DFT results

* Mg2Cd2ZnSe5 (space group Imm2): DFT (PBEsol) lattice constant a 4.193 Å, lattice constant b 4.198 Å, lattice constant c 29.72 Å, density 4.657 g/cm³, mean distance to the nearest neighbour 2.549 Å
* Co1 Ni1 Pd2 Si4 (space group Pm), ε$_{biax}$ = -3% in the (001) plane: r2SCAN meta-GGA lattice constant a 7.744 Å, lattice constant b 3.225 Å, lattice constant c 8.211 Å, density 7.198 g/cm³, mean distance to the nearest neighbour 2.306 Å, shortest distance from Ni to its first shell of neighbours 2.293 Å
* La1 O1 P1 Pt1 (space group P4/nmm): DFT (PBEsol) lattice constant a 4.178 Å, lattice constant c 8.019 Å, density 9.038 g/cm³, mean distance to the nearest neighbour 2.388 Å
* Al1 Ga1 In1 Ir2 Pd1 Ta3 (space group Pm), -1.5% uniaxial deformation along [001]: r2SCAN meta-GGA lattice constant a 7.566 Å, lattice constant b 2.938 Å, lattice constant c 7.472 Å, density 14.27 g/cm³, mean distance to the nearest neighbour 2.656 Å, shortest distance from In to its first shell of neighbours 2.701 Å
* Te (space group P4$_{1}$): rev-vdW-DF2 lattice constant a 4.289 Å, lattice constant c 7.263 Å, density 6.343 g/cm³, mean distance to the nearest neighbour 2.860 Å, shortest distance from Te to another atom 2.860 Å [experimental value: Te (hexagonal-rhombohedral, P3121): density 6.24 g/cm³ (293 K)]
* NbAu2 (space group P6/mmm), -3% biaxial strain in the (11-20) plane: r2SCAN meta-GGA lattice constant a 4.585 Å, lattice constant c 2.665 Å, density 16.23 g/cm³, mean distance to the nearest neighbour 2.658 Å, shortest distance from Au to its first shell of neighbours 2.654 Å, longest distance from Au to its first shell of neighbours 3.038 Å [experimental value: unstrained NbAu2 (P6/mmm): a = 4.63, c = 2.73 Å (diffraction)]
* Al2 Fe8 Si1 (space group C2/m), FM state: DFT (PBEsol) lattice constant a 11.61 Å, lattice constant b 3.916 Å, lattice constant c 6.126 Å, density 7.318 g/cm³, mean distance to the nearest neighbour 2.381 Å, β of the conventional cell 120.5 °
* H6 Ni1 Pb1 (space group R-3m): HSE06 hybrid DFT lattice constant a 4.625 Å, lattice constant c 11.82 Å, density 6.186 g/cm³, mean distance to the nearest neighbour 1.625 Å, shortest distance from Ni to its first shell of neighbours 1.488 Å, longest distance from Ni to its first shell of neighbours 1.488 Å
* Sn1 Te2 (space group Pa-3), starting from the pyrite prototype: r²SCAN+rVV10 lattice constant a 7.541 Å, density 5.791 g/cm³, mean distance to the nearest neighbour 2.911 Å, shortest distance from Sn to another atom 3.178 Å
* In1 Ta7 (space group Cmmm), P = 3 GPa: r2SCAN meta-GGA lattice constant a 6.592 Å, lattice constant b 13.05 Å, lattice constant c 3.381 Å, density 15.77 g/cm³, mean distance to the nearest neighbour 2.839 Å
* Al1 As2 B3 N2 (space group Pmm2): HSE06+D3 lattice constant a 3.124 Å, lattice constant b 6.854 Å, lattice constant c 5.421 Å, density 3.394 g/cm³, mean distance to the nearest neighbour 1.734 Å
* Ti6NbAl5 (space group P2/m), at 8 GPa: r2SCAN meta-GGA lattice constant a 4.651 Å, lattice constant b 5.836 Å, lattice constant c 6.863 Å, density 4.625 g/cm³, mean distance to the nearest neighbour 2.725 Å, shortest distance from Nb to its first shell of neighbours 2.740 Å
* Hf4SnS6Se4 (space group P3m1), at 0.5 GPa: HSE06+D3 lattice constant a 3.666 Å, lattice constant c 30.29 Å, density 6.315 g/cm³, mean distance to the nearest neighbour 2.570 Å, mean distance from the Sn site to its 6 nearest neighbours 2.609 Å
* Cd2OSe (space group P4/nmm): HSE06 hybrid DFT lattice constant a 4.286 Å, lattice constant c 8.269 Å, density 6.993 g/cm³, mean distance to the nearest neighbour 2.336 Å
* Co3 Mn2 Ni1 Pd2 (space group P-4m2): DFT (PBEsol) lattice constant a 3.627 Å, lattice constant c 7.338 Å, density 9.605 g/cm³, mean distance to the nearest neighbour 2.556 Å
* Ru8 Si1 (space group I4/mmm): r2SCAN meta-GGA lattice constant a 8.014 Å, lattice constant c 3.776 Å, density 11.46 g/cm³, mean distance to the nearest neighbour 2.613 Å, shortest distance from Ru to its first shell of neighbours 2.597 Å, longest distance from Ru to its first shell of neighbours 2.736 Å
* Mg1 Zn1 Zr1 (space group P4/nmm): r2SCAN meta-GGA lattice constant a 3.121 Å, lattice constant c 12.01 Å, density 5.133 g/cm³, mean distance to the nearest neighbour 2.855 Å, shortest distance from Mg to its first shell of neighbours 2.809 Å, longest distance from Mg to its first shell of neighbours 3.175 Å
* Hf9Ni11 (space group I4/m), at 6 GPa: r2SCAN meta-GGA lattice constant a 9.698 Å, lattice constant c 6.312 Å, density 12.60 g/cm³, mean distance to the nearest neighbour 2.585 Å, shortest distance from Ni to its first shell of neighbours 2.562 Å, longest distance from Ni to its first shell of neighbours 3.043 Å [experimental value: Hf9Ni11 (I4/m) at ambient pressure: a = 9.801, c = 6.532 Å (polycrystal, powder XRD)]
* B1 In3 N2 P2 (space group P3m1), ε$_{biax}$ = -1.2% in the (0001) plane: r2SCAN meta-GGA lattice constant a 3.548 Å, lattice constant c 12.30 Å, density 5.513 g/cm³, mean distance to the nearest neighbour 2.039 Å, shortest distance from In to its first shell of neighbours 2.125 Å, longest distance from In to its first shell of neighbours 2.189 Å
* SiC2N4 (space group Pn-3m): HSE06 hybrid DFT lattice constant a 6.635 Å, density 1.229 g/cm³, mean distance to the nearest neighbour 1.267 Å, shortest distance from C to its first shell of neighbours 1.199 Å, longest distance from C to its first shell of neighbours 1.199 Å
* cubic KMnCl$_{3}$, P = 1 GPa: HSE06 hybrid DFT lattice constant a 4.994 Å, density 2.671 g/cm³, mean distance to the nearest neighbour 2.704 Å, shortest distance from Cl to its first shell of neighbours 2.497 Å, longest distance from Cl to its first shell of neighbours 2.497 Å, change in volume -2.711 % [experimental value: KMnCl3 (tetragonal perovskite) at ambient pressure: density 2.67 g/cm³ (flotation in toluene)]
* double perovskite La$_{2}$FeCoO$_{6}$ (space group R-3), -0.75% uniaxial deformation along [0001]: r2SCAN meta-GGA lattice constant a 5.502 Å, lattice constant c 13.09 Å, density 7.093 g/cm³, mean distance to the nearest neighbour 2.032 Å, shortest distance from La to its first shell of neighbours 2.436 Å, longest distance from La to its first shell of neighbours 2.735 Å
* Ge14 Pb1 Si1 (space group P3m1), P = 1 GPa: r2SCAN meta-GGA lattice constant a 4.022 Å, lattice constant c 26.62 Å, density 5.575 g/cm³, mean distance to the nearest neighbour 2.452 Å, shortest distance from Pb to its first shell of neighbours 2.611 Å, longest distance from Pb to its first shell of neighbours 2.716 Å
* Ag3 Mo5 Ni2 (space group Cm), P = 10 GPa: r2SCAN meta-GGA lattice constant a 10.63 Å, lattice constant b 2.603 Å, lattice constant c 10.42 Å, density 10.63 g/cm³, mean distance to the nearest neighbour 2.570 Å, mean distance from the Ag site to its 12 nearest neighbours 2.760 Å
* ordered AgAl$_{0.25}$Ga$_{0.75}$S$_{2}$ (space group C2): HSE06 hybrid DFT lattice constant a 8.143 Å, lattice constant b 10.44 Å, lattice constant c 8.141 Å, density 4.436 g/cm³, mean distance to the nearest neighbour 2.349 Å, β of the conventional cell 90.00 °
* Se (space group C222$_{1}$), -3% uniaxial deformation along [010]: rev-vdW-DF2 lattice constant a 5.400 Å, lattice constant b 8.657 Å, lattice constant c 4.835 Å, density 4.641 g/cm³, mean distance to the nearest neighbour 2.304 Å, shortest distance from Se to its first shell of neighbours 2.304 Å [experimental value: unstrained Se (hexagonal-rhombohedral, gray, P3121): density 4.8 g/cm³]
* Al1 Mo6 Nb1 (space group P4/mmm), ε$_{biax}$ = +3% in the (001) plane: r2SCAN meta-GGA lattice constant a 4.595 Å, lattice constant c 6.179 Å, density 8.852 g/cm³, mean distance to the nearest neighbour 2.763 Å, shortest distance from Al to its first shell of neighbours 2.780 Å, longest distance from Al to its first shell of neighbours 2.780 Å
* A15 V$_{3}$Sn, -2.4% uniaxial deformation along [111]: r2SCAN meta-GGA lattice constant a 4.933 Å, density 7.519 g/cm³, mean distance to the nearest neighbour 2.540 Å, shortest distance from V to its first shell of neighbours 2.468 Å, longest distance from V to its first shell of neighbours 3.132 Å, mean transverse strain 1.109 % [experimental value: unstrained V3Sn (Pm-3n): a = 4.94 Å (powder)]
* ordered Si$_{2.5}$Ge$_{1.5}$C (space group Cm), P = 12 GPa: r2SCAN meta-GGA lattice constant a 11.71 Å, lattice constant b 3.449 Å, lattice constant c 8.620 Å, density 4.213 g/cm³, mean distance to the nearest neighbour 1.986 Å, shortest distance from Si to its first shell of neighbours 1.869 Å
* Cu7 Ni5 (space group P3m1): DFT (PBEsol) lattice constant a 2.483 Å, lattice constant c 24.51 Å, density 9.368 g/cm³, mean distance to the nearest neighbour 2.468 Å, shortest distance from Ni to its first shell of neighbours 2.437 Å, longest distance from Ni to its first shell of neighbours 2.497 Å
* Al1 Ba1 Br6 (space group Fm-3m), P = 3 GPa: r2SCAN meta-GGA lattice constant a 10.88 Å, density 3.321 g/cm³, mean distance to the nearest neighbour 2.495 Å, shortest distance from Br to its first shell of neighbours 2.420 Å, longest distance from Br to its first shell of neighbours 2.420 Å, change in volume -11.14 %
* CI3F (space group Pnma), at 4.5 GPa: r²SCAN+D3(BJ) lattice constant a 7.947 Å, lattice constant b 9.959 Å, lattice constant c 6.465 Å, density 5.345 g/cm³, mean distance to the nearest neighbour 1.830 Å, shortest distance from C to its first shell of neighbours 1.358 Å